First-principles data

[GGA-PBE] TiMnO4 in Cmmm (remark: without LO-TO splitting): maximum zone-center phonon frequency (no LO-TO splitting) = 766 1/cm
[GGA-PBEsol] InAl2P2N in P3m1 (remark: without LO-TO splitting): maximum zone-center phonon frequency (no LO-TO splitting) = 526 1/cm
[PET-MAD-S 1.6 (machine-learned potential)] H2HfMoO6 in R-3 (remark: without LO-TO splitting): maximum zone-center phonon frequency (no LO-TO splitting) = 1310 1/cm
[Stillinger-Weber (force field)] wurtzite mercury telluride, +1.5% biaxial strain parallel to (11-20) (remark: without LO-TO splitting): maximum zone-center phonon frequency (no LO-TO splitting) = 169 1/cm [experiment: HgTe (zinc blende, F-43m): highest zone-centre phonon 116 cm⁻¹ (film, 1.5 K, resonant Raman scattering)]
[MACE-MPA-0+D3(BJ) (machine-learned potential)] GaNbO4 (gallium niobate) in P-4m2 (remark: without LO-TO splitting): maximum zone-center phonon frequency (no LO-TO splitting) = 673 1/cm
[MACE-MPA-0 (machine-learned potential)] RhAl3 in Pm-3m (remark: without LO-TO splitting): maximum zone-center phonon frequency (no LO-TO splitting) = 339 1/cm
[LDA] ordered In0.5Al0.5As0.5P0.5 in Pmm2 (remark: without LO-TO splitting): maximum zone-center phonon frequency (no LO-TO splitting) = 407 1/cm
[PET-OMat-S (machine-learned potential)] CuPt-ordered In0.5Ga0.5Sb, +1.2% biaxial strain parallel to (0001) (remark: without LO-TO splitting): maximum zone-center phonon frequency (no LO-TO splitting) = 190 1/cm
[non-SCC DFTB (tight binding)] SiC in Amm2, +3% biaxial strain in the (001) plane (remark: without LO-TO splitting): maximum zone-center phonon frequency (no LO-TO splitting) = 889 1/cm [experiment: unstrained SiC (3-layer polytype, F-43m): highest zone-centre phonon 795 cm⁻¹ (Raman)]
[PET-OMat-S (machine-learned potential)] HfNbSi2 in R-3m (remark: without LO-TO splitting): maximum zone-center phonon frequency (no LO-TO splitting) = 365 1/cm
[Stillinger-Weber (force field)] ordered Cd0.25Zn0.75Se0.25Te0.75 in P3m1, pressurized to 3 GPa (remark: without LO-TO splitting): maximum zone-center phonon frequency (no LO-TO splitting) = 314 1/cm
[GGA-PBEsol] tetrataenite (NiFe), pressurized to 15 GPa (remark: without LO-TO splitting): maximum zone-center phonon frequency (no LO-TO splitting) = 336 1/cm
[SevenNet-l3i5 (machine-learned potential)] LaAlNb2O8 in C2 (remark: without LO-TO splitting): maximum zone-center phonon frequency (no LO-TO splitting) = 749 1/cm
[GGA-PBEsol] NaCl-type hafnium carbide, uniaxially strained by -2% along [001] (remark: without LO-TO splitting): maximum zone-center phonon frequency (no LO-TO splitting) = 514 1/cm
[PET-OMat-S (machine-learned potential)] Mg2ZnO3 in P-3m1, -2% biaxial strain in the (0001) plane (remark: without LO-TO splitting): maximum zone-center phonon frequency (no LO-TO splitting) = 619 1/cm
[GGA-PBE] B1 lanthanum monosulfide (remark: without LO-TO splitting): maximum zone-center phonon frequency (no LO-TO splitting) = 252 1/cm